formula; symmetry; theory; remark; result; experimental value
Lu4 O12 Zr3; P-1; HSE; -; "calculated minimum direct energy gap 5.97 eV; calculated band-gap energy (incl. SOC) 5.83 eV"; -
Ag1 F1 Hg1 Se1; Pmma; r²SCAN; -; calculated minimum direct energy gap 0.41 eV; -
Mo1 O6 Sc2; P4_2/mnm; r2SCANh; -; "calculated minimum direct energy gap 2.93 eV; mass per unit volume 4.49 g/cm³; energy relative to competing phases 56 meV per atom"; -
chalcopyrite BeSnAs2; -; HSE; -; "calculated minimum direct energy gap 1.51 eV; calculated band-gap energy (incl. SOC) 1.19 eV"; -
Rb1 S2 Sm1; R-3m; HSE; 4f levels left out; calculated minimum direct energy gap 3.72 eV; -
La3YO6; Ia-3; HSE; -; "calculated minimum direct energy gap 4.80 eV; calculated band-gap energy (incl. SOC) 4.54 eV; mass per unit volume 5.74 g/cm³; energy relative to competing phases 21 meV per atom"; -
Ag1 Te2 Y1; P-42_1m; HSEsol; -; "calculated minimum direct energy gap 1.50 eV; mass per unit volume 6.55 g/cm³; energy relative to competing phases -8 meV per atom"; density 6.45 g/cm³ (tetragonal, AgGdTe2 type, X-ray)
ordered In0.25Al0.75Sb; P-43m; r2SCAN+rVV10; -; calculated minimum direct energy gap 1.18 eV; -
Ga1 O4 P1; I-4; HSE; -; "calculated minimum direct energy gap 7.07 eV; calculated band-gap energy (incl. SOC) 6.79 eV"; Ga1 O4 P1 (P3121): band gap 7.1 eV
Ga2 S3; P-3m1; HSE06+D3; -; "calculated minimum direct energy gap 2.84 eV; mass per unit volume 4.00 g/cm³; energy relative to competing phases 59 meV per atom"; Ga2 S3 (Cc): band gap 3.4 eV, density 3.7 g/cm³
Ba2 Cl1 In1 O3; P4/nmm; HSE; -; calculated minimum direct energy gap 4.10 eV; -
ordered ZnTe0.5S0.5; Cm; HSE; -; calculated minimum direct energy gap 2.11 eV; -
In2 S3 Si1; P-1; HSE; -; calculated minimum direct energy gap 2.08 eV; -
Cu2HgSiTe3Se; Cm; HSE; -; "calculated minimum direct energy gap 0.82 eV; calculated band-gap energy (incl. SOC) 0.63 eV; mass per unit volume 6.33 g/cm³; energy relative to competing phases 15 meV per atom"; -
K4 O4 Th1; C2/m; HSE; -; "calculated minimum direct energy gap 2.74 eV; calculated band-gap energy (incl. SOC) 2.47 eV"; -
Bi2MgMnO6; P21/c; r2SCAN+U; -; "calculated minimum direct energy gap 1.94 eV; calculated band-gap energy (incl. SOC) 1.50 eV"; -
Bi1 Ru1 Te1; P2_1/c; HSE; -; calculated minimum direct energy gap 1.02 eV; -
Be1 Cd1 S2; I-42d; HSE; -; calculated minimum direct energy gap 3.56 eV; -
Sr7W4O19; C2/m; HSE; -; "calculated minimum direct energy gap 4.31 eV; mass per unit volume 6.90 g/cm³; energy relative to competing phases 6 meV per atom"; -
Cd3 S1 Se2; Cmc2_1; HSE; -; calculated minimum direct energy gap 1.78 eV; -
Te3 Tm2; Fddd; HSE; 4f levels left out; "calculated minimum direct energy gap 1.22 eV; calculated band-gap energy (incl. SOC) 0.89 eV"; -
LaYTe3; Pnma; HSE; -; calculated minimum direct energy gap 0.68 eV; -
Cu1 S2 Sb1; Pnma; HSE06+D3; -; "calculated minimum direct energy gap 1.89 eV; mass per unit volume 5.26 g/cm³; energy relative to competing phases -39 meV per atom"; smallest direct gap 1.6 eV (300 K, optical absorption), density 5.011 g/cm³ (chalcostibite, calculated from X-ray cell)
Cs1 Li1 S2 Zn1; I-4m2; HSE; -; "calculated minimum direct energy gap 3.70 eV; mass per unit volume 3.82 g/cm³; energy relative to competing phases -38 meV per atom"; -
Ca3 Ga4 O9; Cmm2; HSE; -; "calculated minimum direct energy gap 4.44 eV; calculated band-gap energy (incl. SOC) 4.44 eV; mass per unit volume 4.20 g/cm³; energy relative to competing phases -2 meV per atom"; -
O11 Sr4 V4; R-3m; HSE; -; "calculated minimum direct energy gap 2.16 eV; calculated band-gap energy (incl. SOC) 2.12 eV"; -
Ca2PtO4; Pbam; HSE; -; "calculated minimum direct energy gap 3.24 eV; calculated band-gap energy (incl. SOC) 2.92 eV; mass per unit volume 6.44 g/cm³; energy relative to competing phases 13 meV per atom"; -
Mo1 O6 Y2; C2/c; HSE; -; "calculated minimum direct energy gap 3.44 eV; calculated band-gap energy (incl. SOC) 3.42 eV"; -
Br6 Cs2 Mo1 Na1; Fm-3m; r2SCAN+U+rVV10; -; "calculated minimum direct energy gap 2.94 eV; calculated band-gap energy (incl. SOC) 2.92 eV"; -
InGa2AlO6; C2/c; HSEsol; -; "calculated minimum direct energy gap 3.99 eV; mass per unit volume 5.82 g/cm³; energy relative to competing phases 42 meV per atom"; -
Ni1 O11 P4; P2_1/c; r2SCAN+U; -; calculated minimum direct energy gap 5.06 eV; -
Cu2GeO3; Cmc21; HSE; -; calculated minimum direct energy gap 2.10 eV; -